First-principles data

| Compound | Space group | Case | experiment | Theory | Atomic volume [A^3/atom] |
|---|---|---|---|---|---|
| In4Se3 | Pnnm | - | - | PBEsol | 27 |
| RhCo₄Ga₅ | P4/mmm | uniaxial strain ∥ [001]: +1% | - | PBEsol | 12 |
| WRu2Ni3Al4 | P4mm | +1% uniaxial strain along [110] | - | r2SCAN | 13 |
| HfAuCu₄ | F4̄3m | - | - | r2SCAN | 14 |
| Rb2PbBr2I2 | I4/mmm | - | - | WC | 44 |
| CoCu₆Al₇ | P2/m | -0.75% (001) biaxial strain | - | HSE06 | 13 |
| SrBi₂O₄ | R3̄m | - | - | r²SCAN+D3(BJ) | 19 |
| AgIn2Bi | R3m | - | - | r2SCAN | 27 |
| FeIn₄ | Im3̄m | - | - | MS-B86bl | 23 |
| Sr4PdAu3 | Pmm2 | -0.75% uniaxial strain along [001] | - | PBEsol | 28 |
| LuCrB₄ | Cmmm | - | - | OFR2 | 9 |
| Ir3Pd2 | I4/mmm | - | - | r2SCAN | 15 |
| ordered MgGa₀.₅Al₁.₅O₄ | R3m | - | - | HSE06 | 10 |
| Pt₃C | P6₃22 | - | - | PBEsol | 13 |
| RbLiGeF₆ | P312 | - | - | HSE06 | 16 |
| chalcopyrite AgInS₂ | I4̄2d | uniaxial strain ∥ [110]: -1% | unstrained AgInS2 (I-42d): volume 24.16 Å³/atom (diffraction) | HSE06 | 25 |
| CsKUBr₆ | F4̄3m | +1.5% (111) biaxial strain | - | PBEsol | 37 |
| VPdAu | Pmmm | uniaxial strain ∥ [001]: -1% | - | r2SCAN | 15 |
| La₂RhCd₄Ge₂ | I4/mmm | - | - | MACE-MPA-0 (machine-learned potential) | 25 |
| ordered Mg₀.₅Cd₀.₅SnO₂ | Pmm2 | - | - | rev-vdW-DF2 | 17 |
| Hf3Zr3FeSb2 | P-62m | - | - | r2SCAN | 21 |
| L10 FeNi | - | uniaxial strain ∥ [001]: -2.4% | unstrained FeNi (P4/mmm): volume 11.49 Å³/atom (diffraction) | PBEsol | 11 |
| IrAuS₄ | P2/m | +0.75% (001) biaxial strain | - | MACE-MPA-0 (machine-learned potential) | 19 |
| La₂Cu₂Se₅ | P4₂/m | - | - | BEEF-vdW | 26 |
| HfNi₄S₄ | I4̄2m | - | - | AM05 | 16 |
| PdPbBr6 | R-3m | - | - | BEEF-vdW | 37 |
| Hf₂RuPdP₂ | P4̄m2 | - | - | r2SCAN | 18 |
| C₁₀H₁₀Cl₂ZnN₆O₂ | P1̄ | - | - | HSE06+D3 | 10 |
| TiIr2Al5 | I4/mmm | - | - | r2SCAN | 15 |
| Ca₂ZnO₃ | P3̄m1 | - | - | SevenNet-0+D3(BJ) (machine-learned potential) | 12 |
| Ga₂Al₃N₃P₂ | R3m | - | - | r2SCAN | 14 |
| Sc₃GaAl₃N₇ | R3m | uniaxial strain ∥ [11̄00]: -1% | - | PBEsol | 10 |